DFT results

[DFT (r2SCAN)] PtPd2NiSi4 (Pm) (remark: doubtful: it includes the strain energy of another functional's geometry): formation energy from the elements = -0.54 eV/atom
[DFT (r2SCAN)] beta-copper tetraiodomercurate (I-42m), under biaxial strain of +1.2% in the (100) plane: electron effective mass m* = 0.24 mₑ
[DFT (PBEsol)] InS, sheet, +2.4% uniaxial strain along a shortest lattice vector, other dimensions held (remark: doubtful): direction-averaged hole mass m_h (harmonic mean) = 3.512 mₑ
[DFT (PBEsol)] MnPtGeSi (P21): formation energy from the elements = -0.35 eV/atom
[DFT (r2SCAN)] B20 PtAl (P2_13): lattice parameter a = 4.878 Å, ρ = 12.71 g/cm³, average nearest-neighbor distance ⟨d_NN⟩ = 2.604 Å [lab value: a = 4.863 Å (FeSi type, powder XRD with LaB6 standard), density = 12.8 g/cm³ (X-ray)]
[PBEsol+D3(BJ)] HgZnSe2 (P3m1): theoretical band gap = 0.00 eV
[DFT (PBE)] GeS, sheet, +1% biaxial strain in its plane (remark: without LO-TO splitting): highest Γ-point phonon frequency = 337 cm-1
[RPBE] HfNi2Si2 (I4/mmm), under biaxial strain of +3% in the (100) plane: near-Fermi-level density of states (DOS, window half-width ≈ 0.2 eV) = 0.569 states/eV per atom